Simulation summary

We ran DFT-PBEsol on ScGe2SbSe4S (Cm) and found that its ΔE_f is -0.64 eV/atom. Experimentally, CdO (Fm-3m) has a formation enthalpy of -258.4 kJ/mol (298 K, Kubaschewski thermochemical tables). We ran DFT-PBEsol on rhombohedral CdO (R3m, #160) and found that its ΔE_f is -1.01 eV/atom. We ran DFT (LDA) on monoclinic SnGe2Se6 (C2/m, #12) and found that its ΔE_f is -0.21 eV/atom. When rhombohedral MgZn2Sn2Se5 (R3m, #160) is calculated with DFT-PBEsol, the ΔE_f is -0.56 eV/atom. We ran RPA@r²SCAN on trigonal SrGaPO (P3m1, #156) and found that its ΔE_f is -1.79 eV/atom. When tetragonal Cd5S4Te (I-4m2, #119) is calculated with hybrid DFT (HSE06) (remark: doubtful: it includes the strain energy of another functional's geometry), the ΔE_f is -0.73 eV/atom. When Hf2Sn2O (P4/mmm) is calculated with MACE-MPA-0 (machine-learned potential), the ΔE_f is -0.73 eV/atom. Experimentally, Ta2O5 (phase not stated) has a formation enthalpy of -3.0014 eV/atom. We ran DFT (r2SCAN) on Ta2O5 (C2/m) (remark: doubtful: a label or description may not fit the structure that was computed) and found that its ΔE_f is -2.94 eV/atom.